cubic lanthanum aluminate, +2.25% shear strain between [001] and [110]; WC; average electron effective mass: 0.52 m0
cubic lead hafnate [Pm-3m]; PBEsol (remark: doubtful); heat of formation: -2.63 eV/atom
Sn3GeSi2 [P3m1], -1% biaxial strain in the (10-10) plane; GFN1-xTB (tight binding); elastic strain energy: 1.639 meV per atom; mean in-plane stress σ_∥ (positive = tensile): -0.911 GPa
Ga2Al2B3As7 [I-4m2]; PET-MAD-S 1.6 (machine-learned potential) (remark: without LO-TO splitting); ω_max(Γ): 599 cm^-1
B2 ScRu [Pm-3m]; PBEsol; a-axis length: 3.169 Å; density: 7.620 g/cm³; nearest-neighbor distance averaged over all atoms: 2.744 Å; minimum first-shell distance around Ru: 2.744 Å; maximum first-shell Ru–neighbour separation r_max: 2.744 Å [experimental value: a = 3.203 Å (diffraction), density = 7.4 g/cm³ (B2)]
Cs2Ge2Cl3I3 [P-4m2]; r2SCAN (remark: doubtful: it includes the strain energy of another functional's geometry); heat of formation: -1.22 eV/atom
W2Mo2S5Se3, 2D sheet, +3.6% uniaxial strain in its plane, at right angles to a shortest lattice vector; PBEsol (remark: doubtful); valence band maximum below the vacuum level: 5.35 eV
Cd4GeSiO8 [I-4]; r2SCAN; reciprocal of the direction-averaged inverse hole effective mass: 2.051 m0
gold (Au), +1.6% biaxial strain in the (001) plane; LDA; density of electronic states g(E) within roughly 0.2 eV on either side of the Fermi level: 0.283 states/eV per atom; average electron speed at the Fermi level: 13.44 10⁵ m/s; elastic strain energy: 0.874 meV per atom; mean in-plane stress σ_∥ (positive = tensile): 0.638 GPa
cubic tungsten trioxide, -0.8% uniaxial strain along [001]; LDA; average volume per atom: 13.5 Å3/atom [experimental value: unstrained WO3 (P21/c): volume = 13.24 Å³/atom (diffraction)]
Li5AlN2Te [P4/mmm]; PET-OMat-S (machine-learned potential) (remark: without LO-TO splitting); ω_max(Γ): 815 cm^-1
GeTi3C3Sn [Pmmm]; r2SCAN; density: 6.017 g/cm³; nearest-neighbor distance averaged over all atoms: 2.267 Å; a-axis length: 3.307 Å; b lattice parameter: 3.313 Å; length of lattice vector c: 9.343 Å; average distance from the Ti site to its first coordination shell: 2.307 Å